crystal & space group & case & method & remark & result & experiment \\
\hline
CoPtPd & P3m1, trigonal & - & EAM (force field) & - & Voigt–Reuss–Hill shear modulus 70.16 GPa; Young's modulus E in the Hill approximation 191.7 GPa; elastic stiffness constant C$_{11}$ 356.3 GPa; elastic stiffness constant C$_{12}$ 198.7 GPa; elastic stiffness constant C$_{13}$ 171.5 GPa; elastic stiffness constant C$_{33}$ 356.9 GPa & - \\
hcp Cd & P63/mmc & - & SevenNet-0 (machine-learned potential) & - & Voigt–Reuss–Hill shear modulus 3.60 GPa; Young's modulus E in the Hill approximation 10.48 GPa; elastic stiffness constant C$_{11}$ 62.57 GPa; elastic stiffness constant C$_{12}$ 48.02 GPa; elastic stiffness constant C$_{13}$ 28.42 GPa; elastic stiffness constant C$_{33}$ 41.78 GPa & shear modulus = 24.1 GPa, Young's modulus = 55.2 GPa (hexagonal), C11 = 115.8 GPa (single crystal, 298 K), C12 = 39.77 GPa (hexagonal, single crystal, 298 K), C13 = 40.6 GPa (single crystal, 298 K), C33 = 51.2 GPa (single crystal, 298 K, adiabatic) \\
BaSnP$_2$O$_8$ & P-3m1, trigonal & - & GGA-PBEsol & - & Voigt–Reuss–Hill shear modulus 41.02 GPa; Young's modulus E in the Hill approximation 104.4 GPa; elastic stiffness constant C$_{11}$ 182.4 GPa; elastic stiffness constant C$_{12}$ 76.41 GPa; elastic stiffness constant C$_{13}$ 35.73 GPa & - \\
Co2FeGa & Fm-3m & - & PET-OMat-S (machine-learned potential) & - & Voigt–Reuss–Hill shear modulus 85.50 GPa; Young's modulus E in the Hill approximation 223.4 GPa; elastic stiffness constant C$_{11}$ 252.3 GPa; elastic stiffness constant C$_{12}$ 162.5 GPa; elastic stiffness constant C$_{44}$ 131.4 GPa; ν$_{VRH}$ 0.306 & - \\
HfNbCSi & R3m, rhombohedral & - & SevenNet-l3i5 (machine-learned potential) & - & Voigt–Reuss–Hill shear modulus 81.28 GPa; Young's modulus E in the Hill approximation 210.4 GPa; elastic stiffness constant C$_{11}$ 279.1 GPa; elastic stiffness constant C$_{12}$ 99.51 GPa; elastic stiffness constant C$_{13}$ 129.4 GPa; elastic stiffness constant C$_{33}$ 260.3 GPa & - \\
Pt$_2$Ni$_2$GeSi$_3$ & Pm, monoclinic & - & MACE-MPA-0 (machine-learned potential) & - & Voigt–Reuss–Hill shear modulus 66.40 GPa; Young's modulus E in the Hill approximation 174.6 GPa & - \\
Al$_4$PAsSb$_2$ & Ama2, orthorhombic & - & MACE-MPA-0 (machine-learned potential) & - & Voigt–Reuss–Hill shear modulus 31.86 GPa; Young's modulus E in the Hill approximation 82.34 GPa & - \\
Nb7Cu6 & R-3m & - & SevenNet-0 (machine-learned potential) & - & Voigt–Reuss–Hill shear modulus 40.97 GPa; Young's modulus E in the Hill approximation 113.7 GPa; elastic stiffness constant C$_{11}$ 209.2 GPa; elastic stiffness constant C$_{12}$ 143.2 GPa; elastic stiffness constant C$_{13}$ 131.0 GPa; elastic stiffness constant C$_{33}$ 306.4 GPa & - \\
Fe$_2$Pt$_3$Co$_3$ & P4mm, tetragonal & - & EAM (force field) & - & Voigt–Reuss–Hill shear modulus 54.09 GPa; Young's modulus E in the Hill approximation 148.5 GPa; elastic stiffness constant C$_{11}$ 288.1 GPa; elastic stiffness constant C$_{12}$ 167.9 GPa; elastic stiffness constant C$_{13}$ 185.5 GPa; elastic stiffness constant C$_{33}$ 185.3 GPa & - \\
Hg2SSe & P3m1 & - & MACE-MPA-0 (machine-learned potential) & - & Voigt–Reuss–Hill shear modulus 12.89 GPa; Young's modulus E in the Hill approximation 35.13 GPa; elastic stiffness constant C$_{11}$ 59.32 GPa; elastic stiffness constant C$_{12}$ 35.82 GPa; elastic stiffness constant C$_{13}$ 29.55 GPa; elastic stiffness constant C$_{33}$ 75.39 GPa & - \\
hexagonal TiB$_2$ & - & - & SevenNet-0 (machine-learned potential) & - & Voigt–Reuss–Hill shear modulus 138.3 GPa; Young's modulus E in the Hill approximation 351.7 GPa; elastic stiffness constant C$_{11}$ 464.2 GPa; elastic stiffness constant C$_{12}$ 210.3 GPa; elastic stiffness constant C$_{13}$ 151.2 GPa; elastic stiffness constant C$_{33}$ 382.3 GPa & shear modulus = 241 GPa (ceramic, ultrasonic velocity), Young's modulus = 550 GPa (ceramic, hot-pressed), C11 = 690 GPa (single crystal), C12 = 48.98 GPa (single crystal, 300 K), C13 = 93 GPa (single crystal, dynamic resonance), C33 = 440 GPa (hexagonal, single crystal, 298 K) \\
Zn2HfSiO6 & R3 & - & SevenNet-0 (machine-learned potential) & - & Voigt–Reuss–Hill shear modulus 93.90 GPa; Young's modulus E in the Hill approximation 247.2 GPa; elastic stiffness constant C$_{11}$ 394.1 GPa; elastic stiffness constant C$_{12}$ 188.0 GPa; elastic stiffness constant C$_{13}$ 149.5 GPa; elastic stiffness constant C$_{33}$ 289.6 GPa & - \\
TaNb2SbO10 & Pm & - & MACE-MPA-0 (machine-learned potential) & - & Voigt–Reuss–Hill shear modulus 61.56 GPa; Young's modulus E in the Hill approximation 163.8 GPa; ν$_{VRH}$ 0.331; polycrystalline longitudinal sound velocity 6.760 km s⁻¹; speed of sound (shear waves, polycrystal) 3.401 km s⁻¹; Debye temperature Θ$_D$ from the average sound velocity 466.1 K & - \\
ZrWC$_2$ & P4/mmm, tetragonal & - & PET-OMat-S (machine-learned potential) & - & Voigt–Reuss–Hill shear modulus 169.9 GPa; Young's modulus E in the Hill approximation 422.1 GPa; elastic stiffness constant C$_{11}$ 466.1 GPa; elastic stiffness constant C$_{12}$ 222.0 GPa; elastic stiffness constant C$_{13}$ 111.9 GPa; elastic stiffness constant C$_{33}$ 638.1 GPa & - \\
inverse perovskite Ba$_3$PbO & Pm-3m, cubic & - & CHGNet 0.3.0 (machine-learned potential) & - & Voigt–Reuss–Hill shear modulus 8.94 GPa; Young's modulus E in the Hill approximation 24.57 GPa; elastic stiffness constant C$_{11}$ 50.77 GPa; elastic stiffness constant C$_{12}$ 23.61 GPa; elastic stiffness constant C$_{44}$ 6.71 GPa; ν$_{VRH}$ 0.375 & - \\
NiZrF6 & Fm-3m & - & GGA-PBE & - & Voigt–Reuss–Hill shear modulus 35.02 GPa; Young's modulus E in the Hill approximation 92.28 GPa; elastic stiffness constant C$_{11}$ 197.6 GPa; elastic stiffness constant C$_{12}$ 27.65 GPa; elastic stiffness constant C$_{44}$ 17.46 GPa; largest single-site spin moment (m$_{max}$) 1.735 μ_B & - \\
Al$_2$PdAu & Fm-3m, cubic & at the lattice parameters of Li$_2$PdAu & PET-OMat-S (machine-learned potential) & - & Voigt–Reuss–Hill shear modulus 39.86 GPa; Young's modulus E in the Hill approximation 112.6 GPa; elastic stiffness constant C$_{11}$ 233.9 GPa; elastic stiffness constant C$_{12}$ 206.8 GPa; elastic stiffness constant C$_{44}$ 78.89 GPa; ν$_{VRH}$ 0.413 & - \\
ordered AlP$_{0.25}$As$_{0.75}$ & P-4m2, tetragonal & - & PET-MAD-S 1.6 (machine-learned potential) & - & Voigt–Reuss–Hill shear modulus 41.57 GPa; Young's modulus E in the Hill approximation 104.2 GPa; elastic stiffness constant C$_{11}$ 134.1 GPa; elastic stiffness constant C$_{12}$ 25.16 GPa; elastic stiffness constant C$_{13}$ 51.84 GPa; elastic stiffness constant C$_{33}$ 107.3 GPa & - \\
NiSi & F-43m, cubic & - & GFN1-xTB (tight binding) & doubtful: the cell is unstable against strain in DFT & Voigt–Reuss–Hill shear modulus 2.65 GPa; Young's modulus E in the Hill approximation 7.89 GPa; ν$_{VRH}$ 0.490 & NiSi (Pnma): Young's modulus = 132 GPa (average for polycrystalline thin film) \\
ordered W$_{0.75}$Mo$_{0.25}$Si$_2$ & P2/m, monoclinic & - & PET-MAD-S 1.6 (machine-learned potential) & - & Voigt–Reuss–Hill shear modulus 174.5 GPa; Young's modulus E in the Hill approximation 405.8 GPa; ν$_{VRH}$ 0.163; polycrystalline longitudinal sound velocity 6.912 km s⁻¹; speed of sound (shear waves, polycrystal) 4.387 km s⁻¹; Debye temperature Θ$_D$ from the average sound velocity 606.1 K & - \\
Zn$_3$S$_2$Se & Imm2, orthorhombic & - & GGA-PBEsol & - & Voigt–Reuss–Hill shear modulus 32.63 GPa; Young's modulus E in the Hill approximation 85.34 GPa; ν$_{VRH}$ 0.307; polycrystalline longitudinal sound velocity 5.027 km s⁻¹; speed of sound (shear waves, polycrystal) 2.650 km s⁻¹ & - \\
rocksalt MgTe & - & starting from the P3221 structure & r²SCAN+D3(BJ)-ATM & - & Voigt–Reuss–Hill shear modulus 35.69 GPa; Young's modulus E in the Hill approximation 87.13 GPa; ΔE relative to the B1 phase 1.40 meV per atom & - \\
Sr$_3$AsBi & Pm-3m, cubic & - & PBE+D3(BJ) & - & Voigt–Reuss–Hill shear modulus 20.92 GPa; Young's modulus E in the Hill approximation 51.02 GPa; elastic stiffness constant C$_{11}$ 81.95 GPa; elastic stiffness constant C$_{12}$ 4.48 GPa; elastic stiffness constant C$_{44}$ 13.49 GPa; ν$_{VRH}$ 0.219 & - \\
wurtzite SiGe & P63mc & - & GGA-PBEsol & - & Voigt–Reuss–Hill shear modulus 56.92 GPa; Young's modulus E in the Hill approximation 138.4 GPa; relative energy E$_{rel}$ (reference: P3m1 structure) 6.82 meV per atom & - \\